Calculated properties

Within PBEsol, a tetragonal perovskite BaPbO₃(100) slab (6.0 Å film) is found to have an E_vac − E_VBM of 5.55 eV. Within LDA, the (010) surface of Ga2AlAs3 [Imm2] (6.0 Å film) is found to have an E_vac − E_VBM of 5.33 eV. Within r2SCAN, the (11-20) surface of Sn2Si3C4Ge [R3m] (3.4 Å film) is found to have an E_vac − E_VBM of 4.88 eV. Within HSE06+D3(BJ), a chalcopyrite CuInSe₂(110) slab [I4̄2d] (8.3 Å film) (remark: doubtful: differences from other cells or methods may come from unequal k-meshes, smearings or other settings) is found to have an E_vac − E_VBM of 5.71 eV. When CuInSe2 (I-42d) is measured, the ionisation energy is 5.65 eV (single crystal, (011) face, photoelectron spectroscopy). a Cl6 Cs1 K1 Sn1(110) slab [F4̄3m] (14.9 Å film) was studied in PBE0@PBE, where its E_vac − E_VBM equals 8.66 eV. The (100) surface of LiC [Immm] (7.3 Å film) was studied in r2SCAN, where its E_vac − E_VBM equals 6.23 eV. A sheet of ordered PbSe₀.₁₂₅S₀.₈₇₅ was studied in revTPSS, where its E_vac − E_VBM equals 4.42 eV. an Al1 As1(110) slab (6.1 Å film) was studied in r2SCAN, where its E_vac − E_VBM equals 5.61 eV. As measured, Al1 As1 (F-43m) has an ionisation energy of 6 eV. a Hf1 Li2 O3(010) slab [C2/c] (8.9 Å film) was studied in HSE06@PBE, where its E_vac − E_VBM equals 6.75 eV. Within HSE06, the (11-20) surface of CuPt-ordered In2PAs [R3m] (4.2 Å film) is found to have an E_vac − E_VBM of 5.65 eV. Within optB88-vdW, an ordered Sc₀.₆Al₀.₄N(110) slab [I4/mmm] (4.3 Å film) is found to have an E_vac − E_VBM of 3.59 eV. a Ga1 P1(110) slab (17.3 Å film) was studied in PBEsol, where its E_vac − E_VBM equals 5.30 eV. In experiments on it, the ionisation energy is 6.01 eV ((110) face).